Simulation summary

Rb₃PdO₂ in P4₁2₁2, no. 92 was studied in r²SCAN (remark: the magnetic order is undecided), where its magnetization M equals 0.2 μB per atom.
Within r²SCAN, Gd₃Y₅O₁₂ in P1, no. 1 (remark: without LO-TO splitting) is found to have a highest Γ-point phonon frequency of 583 cm⁻¹.
Cu₂Al₂Te₃Se in C2, no. 5 was studied in r²SCAN+rVV10, where its computed Kane energy E_P of the lowest direct interband transition equals 1.58 eV.
Within r²SCAN, Cu₈Be in I4/mmm, no. 139 is found to have a magnetization M of 0.0 μB per atom.
Within r²SCAN, Sc₃Mg₄Al in I4/mmm, no. 139 (remark: the magnetic order is undecided) is found to have a maximum on-site magnetic moment of 0.36 μ_B, a μ_0M of 0.00 T, an absolute value of the spin polarization at E_F of 0.00 % and an energy advantage of parallel spin alignment over the best alternative arrangement of -3 meV per magnetic atom.
Ba₃Lu₄O₉ in R3, no. 146 was studied in HSE06, with r²SCAN's spin-orbit correction, where its computed photodiode E_g equals 4.82 eV.
Within r²SCAN, the (001) surface of MgAgSb in I-4c2 is found to have an ionization potential (IP) of 4.4 eV.
K₂SiAs₂ in Ibam, no. 72 was studied in r²SCAN, where its largest eigenvalue of κ_lat (r2SCAN, phonon BTE, T = 300 K) equals 2.80 W m⁻¹ K⁻¹ and its r2SCAN isotope effect P = (κ_pure − κ_nat)/κ_nat on the lattice thermal conductivity at 300 K equals 1.1 %.
CuNiV₄O₁₂ in C2, no. 5 was studied in HSE06, on the structure from r²SCAN+U, of the electrons alone, at long wavelengths, where its birefringence equals 0.089 and its optical refractive index equals 2.042.
Within r²SCAN+rVV10, Al₅Se₈ in F4̄3m, no. 216 is found to have a computed electronic band gap of 0.0 eV.
BaZn2(BO3)2 in P212121 was studied in r²SCAN, where its modulus of elasticity in shear equals 25 GPa and its elastic modulus (E) equals 67 GPa.
Heusler Co₂MnGe was studied in Meep, on r²SCAN, where its extinction ratio of the wire grid at 365 nm equals 37.7 dB and its WGP transmittance at 365 nm equals 67 %.
Within r²SCAN0, palmierite-type Ba3Nb2O8 in R-3m is found to have a ΔE_f of -3.2 eV/atom.
Within r²SCAN, Zn₂TeO₅ in C2/c, no. 15 is found to have a lattice contribution to the thermal conductivity along a at 300 K (Boltzmann transport, r2SCAN functional) of 3.28 W m⁻¹ K⁻¹, a r2SCAN lattice thermal conductivity κ_L in the b direction at 300 K from the phonon Boltzmann equation of 2.55 W m⁻¹ K⁻¹, a κ_L,c(300 K) from DFT (r2SCAN) + phonon BTE of 4.01 W m⁻¹ K⁻¹, a MFP below which phonons contribute 50% of κ_lat at 300 K (r²SCAN, BTE) of 12.2 nm, an average lattice thermal conductivity κ_L at 300 K without isotope scattering (Boltzmann transport equation, r2SCAN) of 3.34 W m⁻¹ K⁻¹ and a proportion of heat-carrying phonon scattering due to four-phonon interactions in an r2SCAN BTE calculation at 300 K of 16.8 %.
Experiment gives MnSb2O6 (P321) a band gap of 1.78 eV (nanostructure, photoacoustic spectroscopy). MnSb₂O₆ in P3̄1m, no. 162 was studied in HSE, where its computed electronic band gap equals 2.9 eV.
monoclinic NaNiO₂ (start: r²SCAN) was studied in DFT (r²SCAN), where its energy gap E_g of the r²SCAN calculation used as input to G₀W₀ equals 0.49 eV.
TaV₄Tc₃ in Im3̄m, no. 229 was studied in r²SCAN, where its bulk modulus K equals 253 GPa.
Within r²SCAN, antiperovskite Fe₃RhN (wavelength: 5000, thickness: 10) is found to have a b* (yellowness/blueness) of -2, a metric chroma (C*) of 3, an α_sol (flat surface) of 45 %, a light transmittance τ_v of a layer of thickness 10 nm under daylight illumination of 22 %, a photon-energy span of the hyperbolic band of 0.00 eV and a polarization-dependent reflectance difference (5000 nm) of 0 points.
Within r²SCAN+rVV10, GaSn₂Bi in I4̄2d, no. 122 is found to have an intermediate-to-maximum principal plasma frequency ratio of 1, an α_sol (flat surface) of 52 %, a light transmittance τ_v of a layer of thickness 200 nm under daylight illumination of 0.00 %, a Q_LSP (−ε′/ε″) at 555 nm of 0.00, a reflectance at 555 nm of 45 % and a polarization-dependent reflectance difference (555 nm) of 1 points.
Pd₄Cu₅Sb in P1̄, no. 2 was studied in r²SCAN, where its ΔE_f equals -0.2 eV/atom.
ZnMn₂S₄ in Fd3̄m, no. 227 was studied in Meep, on r²SCAN, where its extinction ratio of the wire grid at 248 nm equals 25.1 dB and its WGP transmittance at 248 nm equals 46 %.
BaRh₂Ga₂ in Fddd, no. 70 was studied in r²SCAN, where its ΔE_f equals -0.7 eV/atom.
Rb₂NiAuO₄ in Amm2, no. 38 was studied in Meep, on r²SCAN with the gap of HSE06, where its extinction ratio of the wire grid at 248 nm equals 4.2 dB and its WGP transmittance at 248 nm equals 83 %.
A (145̄0)-oriented surface of Ce₆HoO₁₂ in R3̄, no. 148 was studied in r²SCAN, where its γ_surf equals 1.0 J/m^2.
Within rev-vdW-DF2, Cu2MoSe4 in I-42m is found to have a magnetization M of 0.0 μB per atom.
Within r²SCAN+D4, a (102̄)-oriented surface of AcSiSe₃ in P2₁/c, no. 14 is found to have a γ_surf of 0.5 J/m^2.
Within r²SCAN+rVV10, a (0001)-oriented surface of RbIrS₂ in R3̄m, no. 166 is found to have an ionization potential (IP) of 1.6 eV.
TaW3 in Immm was studied in the Boltzmann equation for a metal (r²SCAN, scaled by Ziman's formula, with PBEsol's spin-orbit correction), where its phonon-limited resistivity at 77 K from the Ziman formula (r2SCAN, including any spin-orbit correction) equals 0.68 μΩ-cm.
CsLaTe₂ in R3̄m, no. 166 was studied in r²SCAN+rVV10, where its computed electronic band gap equals 1.9 eV.
GaGe₂As in I4̄2d, no. 122 was studied in r²SCAN+rVV10, where its ΔE_f equals 0.0 eV/atom.
The (001) surface of SrMgGe in Pnma was studied in r²SCAN, where its γ_surf equals 0.8 J/m^2.
Ni₅GaAl₂ in Cmmm, no. 65 was studied in r²SCAN, where its V/N equals 11 Å3/atom.